DFT results

## Heusler GaNi2Sc, compare: mixture
PBEsol results
V_PBEsol: 13.22 Å^3/atom
PBEsol formation enthalpy ΔHf at 0 K: -0.599 eV per atom
experimental value: volume = 13.67 Å³/atom (diffraction)

## MoB [I41/amd], compare: elements
PBEsol results
V_PBEsol: 10.16 Å^3/atom
PBEsol formation enthalpy ΔHf at 0 K: -0.567 eV per atom
experimental value: volume = 10.23 Å³/atom (diffraction), formation enthalpy = -104 kJ/mol (at 298 K)